| formula | symmetry | case | experiment | theory | atomic volume [Å3/atom] |
|---|---|---|---|---|---|
| CdTeMoO6 | P-421m, No. 113 | +2.4% isotropic strain within the (001) plane | unstrained CdTeMoO6 (P-421m): volume = 14.07 Å³/atom (293 K, diffraction) | PET-OMat-S+D3(BJ) (machine-learned potential) | 15 |
| SnC | Pmma, No. 51 | - | - | rev-vdW-DF2 | 19 |
| NiCoSi2 | Pmm2, No. 25 | - | - | PET-OMat-S (machine-learned potential) | 11 |
| CaFCl | P63/mmc, No. 194 | - | CaFCl (P4/nmm): volume = 17.23 Å³/atom (diffraction) | DFT (PBE) | 19 |